Within r²SCAN, monoclinic Gd2O3 is found to have a theoretical direct band gap of 4.21 eV. When it is measured, the optical gap is 5.1 eV (roughly, at an unstated temperature, by electron energy-loss spectroscopy, on a thinned polycrystal).
Cr2F5K in #11 was studied in r2SCAN+U+rVV10, where its theoretical direct band gap equals 2.46 eV.
Al3F12H6NaO2 in #194 was studied in r2SCAN+rVV10, where its theoretical direct band gap equals 8.10 eV.
Within r2SCAN+U, Ag2BaMnO8V2 in #147 is found to have a theoretical direct band gap of 2.56 eV.
Mo2O5 in #15 was studied in HSE, where its theoretical direct band gap equals 1.29 eV and its density equals 4.31 g/cm^3.
Within HSE, AuNaS2 in #127 is found to have a theoretical direct band gap of 1.94 eV.
AlNaSn5 in #1 was studied in GGA-PBE, where its theoretical direct band gap equals 0.49 eV.
Within HSE, Hg3Te2I2 in R32 is found to have a theoretical direct band gap of 2.47 eV. Experiment gives Hg3Te2I2 (monoclinic, C2/c) a band gap of 2.1 eV.
Within r2SCAN+rVV10, AsMnRb in #129 is found to have a theoretical direct band gap of 1.22 eV.
Br4Li2Mg in #65 was studied in HSE, where its theoretical direct band gap equals 5.80 eV.
Within r²SCAN, MnPt3O6 in Cmmm is found to have a theoretical direct band gap of 0.51 eV.
Within r2SCAN+rVV10, Cr3Li3S8V2 in #164 is found to have a theoretical direct band gap of 0.83 eV.